PtS2 (space group R-3m, No. 166) | r²SCAN+rVV10 | theoretical slope of the minimum direct gap vs. ln(V/V0): 3.17 eV | hydrostatic bulk modulus: 22.6 GPa
Sr2CdWO6 (space group P21/c, No. 14) | r2SCAN meta-GGA | theoretical slope of the minimum direct gap vs. ln(V/V0): 1.00 eV | hydrostatic bulk modulus: 137 GPa
CsGaHP3O10 (space group C2, No. 5) | r2SCAN meta-GGA | theoretical slope of the minimum direct gap vs. ln(V/V0): -8.18 eV | hydrostatic bulk modulus: 69.9 GPa
LaInF6 (space group Fm-3m, No. 225) | r2SCAN meta-GGA | theoretical slope of the minimum direct gap vs. ln(V/V0): -6.07 eV | hydrostatic bulk modulus: 75.5 GPa
AgCrSnSe3 (space group Cmcm, No. 63) | r2SCAN meta-GGA | theoretical slope of the minimum direct gap vs. ln(V/V0): -0.92 eV | normalized volume derivative of the magnetic moment, (V/M)(dM/dV): 0.20 | hydrostatic bulk modulus: 37.7 GPa
B2S3 (space group Cc) | r2SCAN meta-GGA | theoretical slope of the minimum direct gap vs. ln(V/V0): -0.06 eV | hydrostatic bulk modulus: 83.2 GPa
Sn3GeSe4 (space group Pm) | r²SCAN+rVV10 | theoretical slope of the minimum direct gap vs. ln(V/V0): 2.77 eV | hydrostatic bulk modulus: 28.3 GPa
Co3NbO8 (space group Cc, No. 9) | r²SCAN+U | theoretical slope of the minimum direct gap vs. ln(V/V0): 0.32 eV | normalized volume derivative of the magnetic moment, (V/M)(dM/dV): 2.16 | hydrostatic bulk modulus: 140 GPa
Pb2OF2 (space group P42/nmc, No. 137) | r2SCAN meta-GGA | theoretical slope of the minimum direct gap vs. ln(V/V0): 0.05 eV | hydrostatic bulk modulus: 33.3 GPa
Y2MgHfO6 (space group R3, No. 146) | r2SCAN meta-GGA | theoretical slope of the minimum direct gap vs. ln(V/V0): -0.55 eV | hydrostatic bulk modulus: 131 GPa
KSmGeSe4 (space group P21, No. 4) | r²SCAN+rVV10 (remark: 4f levels left out) | theoretical slope of the minimum direct gap vs. ln(V/V0): 0.66 eV | hydrostatic bulk modulus: 24.7 GPa
CuTiTeO6 (space group C2/c, No. 15) | r2SCAN meta-GGA | theoretical slope of the minimum direct gap vs. ln(V/V0): 6.25 eV | normalized volume derivative of the magnetic moment, (V/M)(dM/dV): 0.03 | hydrostatic bulk modulus: 76.4 GPa
GaAlAsP (space group R3m) | r2SCAN meta-GGA | theoretical slope of the minimum direct gap vs. ln(V/V0): -5.44 eV | hydrostatic bulk modulus: 80.7 GPa
MnCr2V3(PO4)6 (space group P1, No. 1) | r²SCAN+U | theoretical slope of the minimum direct gap vs. ln(V/V0): 0.99 eV | normalized volume derivative of the magnetic moment, (V/M)(dM/dV): 0.24 | hydrostatic bulk modulus: 145 GPa
BaMgS2 (space group Cmcm, No. 63) | r²SCAN+rVV10 | theoretical slope of the minimum direct gap vs. ln(V/V0): 3.85 eV | hydrostatic bulk modulus: 50.5 GPa
SrV2O6 (space group Pnma, No. 62) | r2SCAN meta-GGA | theoretical slope of the minimum direct gap vs. ln(V/V0): 0.76 eV | hydrostatic bulk modulus: 77.7 GPa
Sr2YBiCu2O7 (space group Ima2) | r2SCAN meta-GGA | theoretical slope of the minimum direct gap vs. ln(V/V0): -1.69 eV | normalized volume derivative of the magnetic moment, (V/M)(dM/dV): 0.36 | hydrostatic bulk modulus: 111 GPa
C10H6Cl6HgN2 (space group P-4b2) | r²SCAN+rVV10 | theoretical slope of the minimum direct gap vs. ln(V/V0): 2.00 eV | hydrostatic bulk modulus: 14.2 GPa
Ba4Cr2TaS9 (space group P321, No. 150) | r2SCAN meta-GGA | theoretical slope of the minimum direct gap vs. ln(V/V0): 0.63 eV | normalized volume derivative of the magnetic moment, (V/M)(dM/dV): 0.47 | hydrostatic bulk modulus: 53.0 GPa
scheelite LiYF4 | r2SCAN meta-GGA | theoretical slope of the minimum direct gap vs. ln(V/V0): -5.67 eV | hydrostatic bulk modulus: 86.4 GPa; vs measured: bulk modulus 80 GPa (equation-of-state fit to experimental data)
LiYS2 (space group R-3m, No. 166) | r2SCAN meta-GGA | theoretical slope of the minimum direct gap vs. ln(V/V0): 2.27 eV | hydrostatic bulk modulus: 49.7 GPa
Ba3PtO4 (space group I4/mmm, No. 139) | r2SCAN meta-GGA | theoretical slope of the minimum direct gap vs. ln(V/V0): -1.00 eV | hydrostatic bulk modulus: 83.4 GPa
CsH3PO3F (space group P21/c, No. 14) | r²SCAN+rVV10 | theoretical slope of the minimum direct gap vs. ln(V/V0): -3.77 eV | hydrostatic bulk modulus: 21.0 GPa
MnZrF6 (space group R-3, No. 148) | r²SCAN+U | theoretical slope of the minimum direct gap vs. ln(V/V0): 0.44 eV | normalized volume derivative of the magnetic moment, (V/M)(dM/dV): 0.00 | hydrostatic bulk modulus: 4.9 GPa
ZnInGaTe4 (space group I-4, No. 82) | r²SCAN+rVV10 | theoretical slope of the minimum direct gap vs. ln(V/V0): -2.16 eV | hydrostatic bulk modulus: 33.6 GPa
cubic PbHfO3 | r2SCAN meta-GGA | theoretical slope of the minimum direct gap vs. ln(V/V0): -0.56 eV | hydrostatic bulk modulus: 179 GPa; vs measured: PbHfO3 (orthorhombic perovskite, Pbam): bulk modulus 142 GPa
BaMnSe2 (space group P21/c, No. 14) | r²SCAN+rVV10 | theoretical slope of the minimum direct gap vs. ln(V/V0): 1.47 eV | normalized volume derivative of the magnetic moment, (V/M)(dM/dV): 0.10 | hydrostatic bulk modulus: 35.0 GPa
Ca5Au2N4 (space group P4/ncc, No. 130) | r2SCAN meta-GGA | theoretical slope of the minimum direct gap vs. ln(V/V0): 2.35 eV | hydrostatic bulk modulus: 70.9 GPa
ZnBeSe2 (space group R3m, No. 160) | r2SCAN meta-GGA | theoretical slope of the minimum direct gap vs. ln(V/V0): -4.62 eV | hydrostatic bulk modulus: 70.9 GPa
MnB2O4 (space group C2/c, No. 15) | r²SCAN+U | theoretical slope of the minimum direct gap vs. ln(V/V0): 1.08 eV | normalized volume derivative of the magnetic moment, (V/M)(dM/dV): 0.13 | hydrostatic bulk modulus: 143 GPa
C10H22Br2N4O2 (space group P-1, No. 2) | r²SCAN+rVV10 | theoretical slope of the minimum direct gap vs. ln(V/V0): 0.13 eV | hydrostatic bulk modulus: 17.7 GPa
K3Mn2Cl7 (space group I4/mmm, No. 139) | r²SCAN+U+rVV10 | theoretical slope of the minimum direct gap vs. ln(V/V0): 1.67 eV | normalized volume derivative of the magnetic moment, (V/M)(dM/dV): 0.09 | hydrostatic bulk modulus: 29.4 GPa